lead bromide (P-3m1)
functional: r2SCAN+rVV10
volume: 35.1 A^3/atom
expt.: PbBr2 (Pnma): volume 30.34 Å³/atom (diffraction)

MgNiGa (P4/nmm)
functional: PBEsol
volume: 15.7 A^3/atom

K3Ba70(BO3)24P23 (C2/m)
functional: r2SCAN
volume: 22.6 A^3/atom

La3MgAlO7 (P63)
functional: r2SCAN+U
volume: 13.9 A^3/atom

InGa7O12 (P-1)
functional: r2SCANh
volume: 10.8 A^3/atom

InScSe2 (R-3m)
functional: r2SCAN+rVV10
volume: 25.0 A^3/atom

N12Th3W4 (R3)
functional: r2SCAN
volume: 13.2 A^3/atom

NbO4Ti (P2_1)
functional: r2SCAN
volume: 10.3 A^3/atom

Ca3Cd7Cl10H10O10 (P2_1/m)
functional: HSE06+D3
volume: 15.6 A^3/atom

Bi4S7Sr (Cm)
functional: r2SCAN+rVV10
volume: 26.4 A^3/atom

Mn2SnO6 (P-31m)
functional: r2SCAN+rVV10
volume: 9.9 A^3/atom

Al3SbTe3 (C222_1)
functional: r2SCAN+rVV10
volume: 31.0 A^3/atom

magnesium niobate (P-31m)
functional: r2SCAN
volume: 11.6 A^3/atom
expt.: MgNb2O6 (Pbcn): volume 11.31 Å³/atom (diffraction)

Pd9Rh3Y4 (Pm-3m)
functional: r2SCAN
volume: 17.0 A^3/atom

Ca2HgO2(O2) (C2/m)
functional: r2SCAN
volume: 15.5 A^3/atom

europium(II) metaborate (C2/c)
functional: r2SCAN
volume: 11.4 A^3/atom
expt.: EuB2O4 (Pbcn): volume 12.34 Å³/atom (diffraction)

O22Sr7W5 (P-1)
functional: HSE06
volume: 15.9 A^3/atom

Cl6In8S5Se (Cm)
functional: r2SCAN+rVV10
volume: 27.1 A^3/atom

AuF6Sb (P-1)
functional: r2SCAN+rVV10
volume: 14.9 A^3/atom

O3PtSr (Pnma)
functional: r2SCAN+rVV10
volume: 13.7 A^3/atom

Ca2O8Ru3 (R3m)
functional: r2SCAN
volume: 12.6 A^3/atom

Heusler GaRu2V
functional: r2SCAN+rVV10
volume: 13.2 A^3/atom

Cd6AuScZrTi7O24 (R3)
functional: r2SCAN
volume: 11.9 A^3/atom

Pt2Sr3 (R-3)
functional: r2SCAN+rVV10
volume: 29.1 A^3/atom

Br2Ni2Y5 (I4/mcm)
functional: r2SCAN
volume: 26.9 A^3/atom

S2Ta3 (Aem2)
functional: r2SCAN+rVV10
volume: 18.1 A^3/atom
expt.: volume 18.05 Å³/atom (diffraction)

As15Ba4Cs4Cu5Ni11Si (P1)
functional: r2SCAN
volume: 22.0 A^3/atom

Ti5Ge4 (P41212)
functional: r2SCAN
volume: 16.0 A^3/atom

B2KO2Sc2 (R-3m)
functional: r2SCAN+rVV10
volume: 12.0 A^3/atom

Sc3InO6 (R3)
functional: r2SCAN
volume: 11.9 A^3/atom

tetragonal zirconia
functional: r2SCAN
volume: 11.3 A^3/atom
expt.: volume 11.13 Å³/atom (diffraction)

CaGa2O4 (P21/c)
functional: r2SCAN
volume: 13.2 A^3/atom
expt.: volume 13.29 Å³/atom (diffraction)